First-principles data

Ag₂HgGeS₃Se [Cm] was studied in hybrid DFT (HSE06), where its volume per atom equals 24.1 Å3/atom. MoWCoNi₄Cu [I4mm] was studied in DFT (PBEsol), where its volume per atom equals 11.7 Å3/atom. Within r²SCAN+SOC, Zn₂CdO₃ [Cmc2₁] is found to have a volume per atom of 13.1 Å3/atom. Within PET-OMat-S (machine-learned potential), Ti8NiIrCo2 [I4/mmm] is found to have a volume per atom of 14.7 Å3/atom. Within DFT (r2SCAN), KMgAsO₄ [C2] is found to have a volume per atom of 17.6 Å3/atom. Within DFT (r2SCAN), Mg2CdHgSe4 [Cm] is found to have a volume per atom of 27.7 Å3/atom. Ba5Ta4O15 [P-3m1] was studied in hybrid DFT (HSE06), where its volume per atom equals 14.3 Å3/atom. Measurements on it find a volume of 14.23 Å³/atom (diffraction). Within DFT (r2SCAN), RhCoCu₂Al₆ [P3m1] is found to have a volume per atom of 14.4 Å3/atom.